DFT results

At the HSE06 level, GeAsSe in C2/m shows a theoretical least direct gap of 1.20 eV and a theoretical band gap with spin-orbit coupling of 1.06 eV.

At the HSE06 level, MnAgAs2O7 in C2 shows a theoretical least direct gap of 2.24 eV, a density of 5.09 g/cm³ and an energy above competing phases of 28 meV/atom.

According to HSE06, scheelite-type MoCaO4 has a theoretical least direct gap of 4.88 eV. Experimentally, it has a band gap of 3.87 eV (powder, optical band gap).

According to HSE06, pyrochlore Hf2La2O7 has a theoretical least direct gap of 5.98 eV.

According to HSE06, MnZn4Se4S in Imm2 has a theoretical least direct gap of 2.69 eV.

At the HSE06 level, SnAgF6 in P-1 shows a theoretical least direct gap of 2.97 eV and a theoretical band gap with spin-orbit coupling of 2.87 eV.

At the HSE06 level, hexagonal InGaO3 in P63/mmc shows a theoretical least direct gap of 3.58 eV. In experiments on InGaO3 (β-Ga2O3 type, C2/m), the band gap is 3.3 eV (approximate).

At the HSE06 level, SrV2O5 in Pmmn shows a theoretical least direct gap of 3.37 eV, a density of 4.15 g/cm³ and an energy above competing phases of -22 meV/atom.

At the r2SCANh level, YS2 in C2/m shows a theoretical least direct gap of 3.10 eV, a theoretical band gap with spin-orbit coupling of 2.83 eV, a density of 3.69 g/cm³ and an energy above competing phases of 2 meV/atom. Measurements on YS2 (phase not stated) find a density of 4.35 g/cm³ (x-ray).

At the HSE06 level, pyrochlore Nb2Cd2O7 shows a theoretical least direct gap of 4.01 eV.

At the r2SCAN+U level, Ni4BaO8 in R-3m shows a theoretical least direct gap of 0.48 eV.

At the HSE06 level, CuCrO2 in P63/mmc shows a theoretical least direct gap of 3.49 eV. When CuCrO2 (R-3m) is measured, the smallest direct gap is 3.24 eV (powder, 295 K, diffuse reflectance).

According to HSE06, MgLiAs in F-43m has a theoretical least direct gap of 2.52 eV.

According to HSE06, Magnéli phase V5O9 in P-1 has a theoretical least direct gap of 0.89 eV. In the lab, V5O9 (P-1) shows a band gap of 0.2 eV.

At the HSE06 level, ZrNF in R-3m shows a theoretical least direct gap of 3.41 eV.

According to HSE06, GaZnAgS3 in Cm has a theoretical least direct gap of 1.98 eV.

According to HSE06, Gd3BO3S3 in P-1 has a theoretical least direct gap of 2.43 eV.

According to r2SCAN0, HfMgO3 in R3c has a theoretical least direct gap of 8.19 eV, a theoretical band gap with spin-orbit coupling of 8.14 eV, a density of 7.43 g/cm³ and an energy above competing phases of 38 meV/atom.

At the HSE06 level, SiO2 in Cm shows a theoretical least direct gap of 7.41 eV. In experiments on SiO2 (P42/mnm), the optical gap is 8.75 eV (single crystal, 290 K, optical absorption threshold).

According to HSE06, Sc2RbF7 in Cmmm has a theoretical least direct gap of 8.32 eV and a theoretical band gap with spin-orbit coupling of 8.28 eV.

At the HSE06 level, mullite-type Al5O9B shows a theoretical least direct gap of 6.82 eV.

At the HSE06 level, Tl4SI2 in Pbam shows a theoretical least direct gap of 1.79 eV.

According to HSE06, AlSbO3 in R-3 has a theoretical least direct gap of 4.74 eV.

According to HSE06, trigonal Se has a theoretical least direct gap of 1.76 eV. When it is measured, the smallest direct gap is 1.95 eV (at an unstated temperature).